{"formula": "Pb3Hf2ZrO9", "sg": "P3m1", "xc": "MS0", "remark": "doubtful: it includes the strain energy of another functional's geometry", "formation energy [eV per atom]": -2.66}
{"formula": "ordered Ga0.4Al0.6As0.6Sb0.4", "sg": "Imm2", "xc": "PET-MAD-S 1.6 (machine-learned potential)", "formation energy [eV per atom]": -0.39}
{"formula": "Ti2CuIn", "sg": "P4/mmm", "xc": "DFT-r2SCAN", "formation energy [eV per atom]": -0.18}
{"formula": "Sr2Ca4TeSe5", "sg": "C2", "xc": "optB86b-vdW", "remark": "doubtful: it includes the strain energy of another functional's geometry", "formation energy [eV per atom]": -2.04}
{"formula": "PbSi2Ge", "sg": "Cm", "xc": "DFT-PBEsol", "formation energy [eV per atom]": 0.27}
{"formula": "HfVCN", "sg": "P-6m2", "xc": "DFT-r2SCAN", "formation energy [eV per atom]": -1.03}
{"formula": "TiNi2In", "sg": "Fm-3m", "observed": "formation enthalpy = -114 kJ/mol (298 K, direct reaction calorimetry)", "xc": "optB88-vdW", "formation energy [eV per atom]": -0.35}
{"formula": "Hf2ZrSSe5", "sg": "Cm", "xc": "DFT (LDA)", "remark": "doubtful: it includes the strain energy of another functional's geometry", "formation energy [eV per atom]": -1.39}
{"formula": "La2NiZnSi2", "sg": "Pmm2", "xc": "r2SCAN+rVV10", "formation energy [eV per atom]": -0.73}
{"formula": "ScAgZrS4", "sg": "Imma", "xc": "DFT (LDA)", "remark": "doubtful: it includes the strain energy of another functional's geometry", "formation energy [eV per atom]": -1.51}
{"formula": "VPtGa", "sg": "F-43m", "xc": "DFT-r2SCAN", "formation energy [eV per atom]": -0.55}
{"formula": "TaNbMo8", "sg": "Cmmm", "xc": "r2SCAN+SOC", "formation energy [eV per atom]": -0.09}
{"formula": "NbNiRhAl3", "sg": "I4/mmm", "xc": "DFT-HSE06", "formation energy [eV per atom]": -0.79}
{"formula": "ordered Sr0.5Ca0.5Cl2", "sg": "P4/nmm", "case": "(2+2) SL", "xc": "DFT-r2SCAN", "formation energy [eV per atom]": -2.76}
{"formula": "CuBSe2", "sg": "C2/m", "xc": "DFT-PBEsol", "formation energy [eV per atom]": -0.07}
{"formula": "Ag3SbO4", "sg": "R3c", "xc": "DFT (LDA)", "remark": "doubtful", "formation energy [eV per atom]": -0.55}
{"formula": "Na4ZnAs2", "sg": "R-3m", "xc": "PET-OMat-S (machine-learned potential)", "formation energy [eV per atom]": -0.43}
{"formula": "ordered MgPb2S2.5Se0.5", "sg": "Pmm2", "xc": "DFT-HSE06", "formation energy [eV per atom]": -0.84}
{"formula": "BeCd2Zn5S8", "sg": "R3m", "xc": "DFT-PBEsol", "formation energy [eV per atom]": -0.77}
{"formula": "CdSnGeO4", "sg": "Pmc2_1", "xc": "DFT-PBEsol", "formation energy [eV per atom]": -1.31}
{"formula": "Sc4SSe3Te2", "sg": "R3m", "xc": "optB86b-vdW", "remark": "doubtful: it includes the strain energy of another functional's geometry", "formation energy [eV per atom]": -1.57}
{"formula": "ordered MnS0.25Te0.75", "sg": "R3m", "xc": "BLYP", "remark": "not the ground state; doubtful: it includes the strain energy of another functional's geometry", "formation energy [eV per atom]": -0.28}
{"formula": "ordered Zr0.75Ti0.25Se0.5Te1.5", "sg": "P2/m", "xc": "r2SCAN+D3(BJ)", "formation energy [eV per atom]": -1.11}
{"formula": "CrGe2", "sg": "P6_222", "xc": "DFT-PBEsol", "formation energy [eV per atom]": 0.00}